* LiZnPS4 [I-4, tetragonal]: rSCAN enthalpy of formation -0.81 eV atom⁻¹
* B2NP [I-42d]: LAK computed direct gap E_g,dir 3.108 eV
* ErInCu4 [F-43m, cubic]: DFT-HSE06 (remark: doubtful: the run may have ended in a false, metastable or unconverged electronic or spin state) near-Fermi-level density of states (DOS, window half-width ≈ 0.2 eV) 1.055 states/eV per atom, near-E_F spin polarization -84.91 %, maximum atom-resolved spin moment 0.664 μ_B
* PbGeSTe [Cm]: DFT (LDA) cell volume per atom 25.2 Å3/atom
* CaO3 [Aea2]: DFT-r2SCAN effective mass of electrons 1.41 mₑ
* Pd4S [P-421c]: optB88-vdW near-Fermi-level density of states (DOS, window half-width ≈ 0.4 eV) 0.631 states/eV per atom
* C54 TiSi2: AM05 cell volume per atom 13.7 Å3/atom; vs measured: volume 14.14 Å³/atom (diffraction)
* NaLiAl2O4 [R-3m], 1 + 1 superlattice: DFT-PBEsol static ε_r 9.6
* NiAu2Ag [Cm, monoclinic]: MACE-MPA-0 (machine-learned potential) B_0 123 GPa
* Ti3Pd5 [P4/mmm, tetragonal], +1.6% biaxial strain in (110), no Poisson relaxation: DFT-r2SCAN softest optical mode frequency at q = 0 (negative if unstable) 59.04 cm⁻¹
* La2AuZnSi2 [P-6m2, hexagonal]: PET-OMAD-S (machine-learned potential) enthalpy of formation -0.76 eV atom⁻¹
* RbBrF2 [R-3m, rhombohedral], (0001) biaxial strain, ε = -1.5%: DFT-PBEsol cell volume per atom 26.6 Å3/atom
* CaRuPb2O6 [R-3, rhombohedral]: DFT-HSE06 near-Fermi-level density of states (DOS, window half-width ≈ 0.2 eV) 0.186 states/eV per atom, near-E_F spin polarization 99.90 %, maximum atom-resolved spin moment 1.538 μ_B
* Zr6N2O [P-31m, trigonal]: WC near-Fermi-level density of states (DOS, window half-width ≈ 0.2 eV) 0.859 states/eV per atom
* monoclinic Ga2Se3: GLLB-SC computed direct gap E_g,dir 2.054 eV; vs measured: band gap 1.98 eV (β, 300 K, electrical)
* CrB2 [R-3m, rhombohedral]: DFT-PBEsol cell volume per atom 7.7 Å3/atom; vs measured: CrB2 (P6/mmm): volume 7.82 Å³/atom (diffraction)
* Ge3Si7 [R3m]: rSCAN hole effective mass (harmonic mean over directions) 0.186 mₑ
* NbCo2Zn [Fm-3m, cubic], +2.4% biaxial strain in (001), no Poisson relaxation: DFT (LDA) near-Fermi-level density of states (DOS, window half-width ≈ 0.2 eV) 0.986 states/eV per atom, Fermi-surface average of v_F 2.091 10⁵ m/s, near-E_F spin polarization 9.81 %, maximum atom-resolved spin moment 0.159 μ_B
* FeP [Cmcm, orthorhombic]: OFR2 cell volume per atom 10.9 Å3/atom; vs measured: FeP (Pna21): volume 11.65 Å³/atom (diffraction)
* Cs2TeBr4I2 [I4/mmm, tetragonal]: DFT-r2SCAN computed VBM–CBM gap 1.76 eV; vs measured: Cs2TeBr4I2 (alloy, Fm-3m): band gap 1.73 eV (300 K, UV-vis absorption)
* SrCaMgAsSb [Cmc21]: DFT (LDA) cell volume per atom 27.8 Å3/atom
* MgTa2O6 [Amm2, orthorhombic]: DFT-PBEsol computed direct gap E_g,dir 3.709 eV; vs measured: MgTa2O6 (P42/mnm): band gap 4.28 eV (absorption edge in optical transmission)
* Ni2AlSi [Fm-3m]: DFT-PBEsol B_0 197 GPa
* MgHgZn3Se5 [R3m]: DFT-PBEsol softest optical mode frequency at q = 0 (negative if unstable) 23.55 cm⁻¹, lattice thermal conductivity at 300 K, averaged over x, y and z 2.432 W m⁻¹ K⁻¹, lattice thermal conductivity perpendicular to the c axis at 300 K 3.255 W m⁻¹ K⁻¹, lattice thermal conductivity (κ_xx + κ_yy + κ_zz)/3 at 300 K with one isotope per element 2.507 W m⁻¹ K⁻¹